DFT results

[SevenNet-l3i5 (machine-learned potential)] cobalt orthosilicate (Co2SiO4) [Fd-3m], -1.5% biaxial strain in the (001) plane: cell volume per atom = 9.9 Å3/atom; vs lab value: unstrained Co2SiO4 (Pnma): volume = 10.51 Å³/atom (2 K, diffraction)
[rev-vdW-DF2] manganese (Mn) [Im-3m]: second-order elastic constant C12 = 233.1 GPa, second-order elastic constant C44 = 132.3 GPa, largest local spin magnetic moment μ_spin = 0.717 μ_B, Poisson's ratio (Hill) = 0.405; vs lab value: Mn (α (A12), I-43m): ordered moment = 0.5 μB (for Mn, 24g1 site); Mn (α, complex cubic, I-43m): Poisson's ratio = 0.24
[PBEsol] cadmium sulphide (CdS) [P63mc], +1.5% biaxial strain in the (10-10) plane, other dimensions held (remark: doubtful): strain energy per atom = 3.861 meV/atom
[PBEsol] K2NiF4-type dicalcium silicate [I4/mmm], +1% biaxial strain in the (110) plane: lowest optical phonon frequency at Γ (imaginary shown as negative) = 181.0 cm⁻¹, direction-averaged optical dielectric constant = 3.789, n_∞ (orientational average) = 1.947; vs lab value: unstrained Ca2SiO4 (larnite): refractive index = 1.715 (at 589 nm, single tabulated value)
[LDA] cadmium telluride (CdTe), +1% biaxial strain in the (110) plane, other dimensions held: calculated bandgap = 0.40 eV; vs lab value: unstrained CdTe (F-43m): band gap = 1.44 eV
[PET-OMAD-S (machine-learned potential)] CuAl2-type NiZr2: cell volume per atom = 17.7 Å3/atom; vs lab value: volume = 18.32 Å³/atom (diffraction)
[GW (G0W0@PBE)] lithium aluminum disulfide (LiAlS2) [P3m1]: calculated bandgap = 3.29 eV
[PBE] N2VW [P63/mmc], +1.2% uniaxial strain along [11-20]: calculated bandgap = 0.00 eV
[LDA] barium chloride (BaCl2) [P-3m1]: Hill-averaged shear modulus G_H = 5.79 GPa, VRH-averaged elastic modulus E = 15.66 GPa, ΔE (vs. P-62m phase) = 177.3 meV/atom, Poisson's ratio (Hill) = 0.353
[PBEsol] ZrNbF6 [Fm-3m], -1.5% biaxial strain in the (001) plane: electronic DOS in a window of about ±0.2 eV centered on the Fermi energy = 0.920 states/eV per atom, strain energy per atom = 8.100 meV/atom, mean in-plane normal stress in the tension-positive convention = -4.660 GPa
[PBEsol] BrMg2P [P-6m2]: cell length a = 4.584 Å, lattice constant c = 5.329 Å, volumetric mass density = 2.731 g/cc, average nearest-neighbor distance ⟨d_NN⟩ = 2.647 Å, shortest Mg–neighbor distance in the first coordination shell = 2.647 Å, first-shell Mg bond distance (max.) = 2.665 Å
[HSE06@PBE] GaLuO4Sr [I4mm]: calculated bandgap = 5.09 eV